First-principles data

When VO2 (P21/c) at ambient pressure is measured, the volume is 9.84 Å³/atom (diffraction). According to PBE, vanadium(IV) oxide (#87) (at a pressure of 10 GPa) has an average volume per atom of 11 Å³/atom.

At the PBE level, Ni$_3$Ag$_3$Sn$_2$ (#6) shows a cell length a of 5.368 Å, a b-axis lattice constant of 4.396 Å, a unit-cell parameter c of 5.543 Å, a mass per unit volume of 9.370 g cm⁻³, an average nearest-neighbor distance ⟨d$_{NN}$⟩ of 2.627 Å and a lattice angle β of the conventional cell of 93.19 °.

According to r2SCAN, Nb$_2$CN (#26) (at a pressure of 4.5 GPa) has a N(E) within ~0.2 eV of E$_F$ of 0.568 states/eV per atom.

According to SCAN, BaFe$_2$PAs (#107) (+1.5% (110) biaxial strain) has a N(E) within ~0.2 eV of E$_F$ of 0.547 states/eV per atom, an E$_{strain}$ of 4.705 meV atom⁻¹ and a direction-averaged in-plane stress σ$_{ip}$ (positive for tension) of 2.755 GPa.

At the PBE level, Ni$_3$BSi (#140) shows a largest local magnetic moment (spin contribution) of 0.000 Bohr magnetons.

At the PBEsol+U level, a 2D sheet of chromium trichloride shows a largest local magnetic moment (spin contribution) of 2.857 Bohr magnetons.

According to PBE, TaNb2VO10 (Pm) (remark: doubtful) has a m$_e$* of 1.36 m_e.

At the PET-OMat-S (machine-learned potential) level, In$_5$Sb$_3$As$_2$ (#119) shows a Hill shear modulus of 20.38 GPa, a Young's modulus E in the Hill approximation of 52.57 GPa, a stiffness matrix element C11 of 74.39 GPa, a stiffness matrix element C12 of 18.94 GPa, a stiffness matrix element C13 of 32.36 GPa and a stiffness matrix element C33 of 58.96 GPa.

At the LDA level, Co$_2$SiGe (#123) shows a N(E) within ~0.2 eV of E$_F$ of 0.961 states/eV per atom, a ⟨v$_F$⟩ of 2.829 10⁵ m/s, a DOS spin polarization near E$_F$ of -35.79 % and a largest local magnetic moment (spin contribution) of 0.350 Bohr magnetons.

According to PBEsol, MgZnSn2O6 (R3) (remark: without LO-TO splitting) has a highest phonon wavenumber at q = 0 (without LO–TO splitting) of 610 cm^-1.

At the PBEsol level, Ga$_2$AlP$_3$ (#9) (+2.25% uniaxial strain parallel to [001]) shows a cell length a of 6.685 Å, a b-axis lattice constant of 11.48 Å, a unit-cell parameter c of 6.823 Å, a mass per unit volume of 3.509 g cm⁻³, an average nearest-neighbor distance ⟨d$_{NN}$⟩ of 2.360 Å and a minimum first-shell coordination distance d$_{min}$ of P of 2.359 Å.

At the HSE06@PBE level, SnSiO$_4$ (#65) (+1% biaxial (010) strain at constant perpendicular cell length) shows a computed direct gap E$_g$,dir of 3.744 eV.

At the PBE level, rock-salt LaSb (Fm-3m) shows a N(E) within ~0.2 eV of E$_F$ of 0.133 states/eV per atom, a Hill shear modulus of 29.24 GPa, a Young's modulus E in the Hill approximation of 73.91 GPa, a stiffness matrix element C11 of 126.7 GPa, a stiffness matrix element C12 of 14.92 GPa and a stiffness matrix element C44 of 18.36 GPa.

At the SevenNet-0 (machine-learned potential) level, InAl$_5$As$_6$ (#25) shows a Hill shear modulus of 29.46 GPa, a Young's modulus E in the Hill approximation of 76.28 GPa, a Poisson's ratio from the Hill-averaged bulk and shear moduli of 0.295, a H$_V$ (empirical estimate) of 4.448 GPa, a longitudinal sound velocity v$_l$ (polycrystalline) of 5.053 km s⁻¹ and a transverse elastic wave velocity in the polycrystal of 2.726 km s⁻¹.

According to PBEsol, Li$_2$TaNbO$_6$ (#146) (at a pressure of 3 GPa) has a hole effective mass m$_h$* harmonically averaged over directions of 2.198 m_e.

In experiments on unstrained NbC (Fm-3m), the zone-centre TO phonon is 17 THz (zone-centre optical mode, TO and LO not distinguished). According to LDA, rock-salt NbC (Fm-3m) (-2.4% biaxial strain in the (001) plane, other dimensions held) (remark: without LO-TO splitting) has a highest phonon wavenumber at q = 0 (without LO–TO splitting) of 632 cm^-1.